First-principles data

When V$_6$RuCo (Pm$\bar{3}$, #200) (+0.5% [001] uniaxial strain) is calculated with r²SCAN, the average volume per atom is 12.9 Å³/atom.

When C$_{14}$H$_{12}$O$_8$S$_4$ (P$\bar{1}$, #2) is calculated with HSE06+D3, the unit cell dimension a is 6.842 Å, the b lattice parameter is 7.992 Å, the c-axis length is 8.450 Å, the ρ is 1.657 g/cm³, the mean nearest-neighbour distance is 1.247 Å and the min. C–1NN distance is 1.086 Å. In the lab, C14H12O8S4 (P-1) shows a = 6.867, b = 7.878, c = 8.434 Å (single crystal, 100 K, single-crystal X-ray diffraction, on the paper's own axes).

We ran M06-SX on 15R-ZnS (R3m, #160) and found that its theoretical VBM–CBM gap is 3.46 eV. Experiment gives ZnS (phase not stated) a band gap of 3.54 eV (300 K, direct).

When Zr$_2$Ir$_2$Al$_3$Ga (Cm, #8) is calculated with PBEsol, the density of states within about 0.2 eV of the Fermi energy is 0.501 states/eV per atom.

When Mg$_3$Sn$_2$ZnO$_6$ (P4mm, #99) is calculated with MACE-MPA-0+D3(BJ) (machine-learned potential), the lowest Γ-point phonon frequency excluding acoustic modes (imaginary reported as negative) is -138.2 cm^-1.

When p-chloranil (C$_6$Cl$_4$O$_2$) (+4.5% (001) biaxial strain, out-of-plane dimension fixed) is calculated with r²SCAN+D3(BJ), the strain energy is 3.873 meV/atom and the average in-plane stress (tensile positive) is 0.663 GPa.

When corundum-type Mg$_4$Ta$_2$O$_9$ (ε$_{biax}$ = +1% in the (11$\bar{2}$0) plane) is calculated with SevenNet-0 (machine-learned potential), the average volume per atom is 11.3 Å³/atom. Experiment gives unstrained Mg4Ta2O9 (P-3c1) a volume of 10.82 Å³/atom (diffraction).

When ZnAl2HfN4 (I-42m) is calculated with PBEsol (remark: doubtful), the direction-averaged hole mass m$_h$ (harmonic mean) is 2.070 m_e.

We ran r²SCAN on Rb$_2$CaCl$_2$Br$_2$ (I4/mmm, #139) (remark: without LO-TO splitting) and found that its top zone-centre optical mode is 304 cm^-1.

We ran r²SCAN on Cd$_3$PbTe$_4$ (P$\bar{4}$3m, #215) and found that its heat of formation is -0.46 eV/atom.

When Rh$_3$Cu$_2$ (R$\bar{3}$m, #166) is calculated with r²SCAN, the stiffness matrix element C33 is 377.4 GPa, the stiffness matrix element C44 is 89.70 GPa, the isotropic Poisson ratio (VRH) is 0.297, the longitudinal sound velocity v$_l$ (polycrystalline) is 5.734 km/s, the transverse acoustic velocity v$_T$ in polycrystalline form is 3.083 km/s and the Debye temperature derived from elastic moduli is 436.0 K.

When PbHg$_2$MgTe$_4$ (R3m, #160) is calculated with PBEsol, the average volume per atom is 36.9 Å³/atom.

When PbB$_2$HfO$_6$ (R$\bar{3}$, #148) is calculated with r²SCAN, the heat of formation is -2.79 eV/atom.

We ran PET-OMAD-S (machine-learned potential) on CdMg$_5$S$_5$Se (P3m1, #156) and found that its stiffness matrix element C44 is 13.89 GPa, its isotropic Poisson ratio (VRH) is 0.372, its longitudinal sound velocity v$_l$ (polycrystalline) is 5.156 km/s, its transverse acoustic velocity v$_T$ in polycrystalline form is 2.325 km/s and its Debye temperature derived from elastic moduli is 272.6 K.

We ran PBEsol on V$_6$MoRu (P4/mmm, #123) and found that its density of states within about 0.2 eV of the Fermi energy is 0.943 states/eV per atom.

When InYTe2 (P4/mmm) is calculated with SevenNet-0 (machine-learned potential), the shear modulus (VRH average) is 14.74 GPa, the Hill Young's modulus E$_H$ is 39.87 GPa, the maximum phonon frequency at Γ (simulation cell) is 125.7 cm^-1, the isotropic Poisson ratio (VRH) is 0.353, the longitudinal sound velocity v$_l$ (polycrystalline) is 3.206 km/s and the transverse acoustic velocity v$_T$ in polycrystalline form is 1.529 km/s.